Calculated properties

crystal & symmetry & measured & method & formation energy [eV/atom] \\
\hline
beryllonite (NaBePO₄) & P2₁/c & - & HSE & -2.58 \\
1T-TiS$_2$ & - & formation enthalpy -426.9 kJ/mol (powder, combustion calorimetry) & GGA-PBE & -1.30 \\
Mn2ZnAs2 & P-3m1 & - & vdW-DF-cx & 0.06 \\
Ca3ZrSi2O9 & P21/c & - & GGA-PBE & -3.12 \\
EuB$_6$ & Pm$\bar{3}$m & - & GGA-PBEsol & -0.48 \\
tetragonal TlS & I4/mcm & formation enthalpy -52.72 kJ/mol (298 K) & HSE & -0.26 \\
Gd-211 (BaGd$_2$CuO$_5$) & - & - & r²SCAN & -2.91 \\
gamma TiAl & - & formation enthalpy -72.7 kJ/mol & GGA-PBEsol & -0.40 \\
scheelite SrWO$_4$ & - & formation enthalpy -393 kcal/mol (298 K) & revTPSS & -2.62 \\
Ir$_2$S$_3$ & Pbcn & formation enthalpy -234 kJ/mol & GGA-PBEsol & -0.46 \\
tetragonal PdS & - & formation enthalpy -75 kJ/mol & DFT-LDA & -0.47 \\
Li3N & P6/mmm & formation enthalpy -165 kJ/mol (298 K) & r²SCAN0 & -0.44 \\